CdSe [Cmc21] | PET-OMAD-S (machine-learned potential) | mean atomic volume: 28.2 Å³ per atom [measured: CdSe (P63mc): volume 28.05 Å³/atom (diffraction)]
cubic BAs [F-43m], +3.6% uniaxial deformation along [111] | PBE+D3 | E_strain: 16.76 meV per atom | σ_uniaxial (tensile > 0): 10.52 GPa
hexagonal WC [P-6m2] | r²SCAN | near-Fermi-level density of states (DOS, window half-width ≈ 0.2 eV): 0.130 states/eV per atom | direction-averaged Drude plasma frequency: 3.132 eV | unscreened plasma energy in the basal plane: 3.160 eV | bare c-axis plasma frequency ω_p,c: 3.077 eV | bulk resistivity × MFP, directional mean: 28.04 10⁻¹⁶ Ω m² | ρ_0λ within the basal plane: 26.54 10⁻¹⁶ Ω m²
tetragonal TaTiC2 [P4/mmm] | GGA-PBEsol | near-Fermi-level density of states (DOS, window half-width ≈ 0.2 eV): 0.294 states/eV per atom | mean magnitude of the group velocity on the Fermi surface: 6.894 10⁵ m/s | direction-averaged Drude plasma frequency: 6.289 eV | unscreened plasma energy in the basal plane: 6.292 eV | bare c-axis plasma frequency ω_p,c: 6.283 eV | bulk resistivity × MFP, directional mean: 9.279 10⁻¹⁶ Ω m²